Lattice constant c, by material and method

Be12Nb (I4/mmm): calculated: r2SCAN 4.186 Å | lab: 4.258 Å (ThMn12 type); 4.247 Å (X-ray diffraction)
LuTiGe (P4/nmm): calculated: PBEsol 7.42 Å; r2SCAN 7.466 Å | lab: 7.423 Å (powder X-ray diffraction); 7.446 Å (powder X-ray diffraction)
LiAlO2 (R-3m): calculated: LDA 16.27 Å | lab: 14.216 Å (powder, X-ray diffraction); 14.18 Å (α)
NaLuS2 (R-3m): calculated: r2SCAN 19.79 Å; optB88-vdW 19.79 Å; PBE 20.03 Å; HSE06 19.92 Å; PBEsol 19.76 Å | lab: 19.85 Å (300 K, diffraction)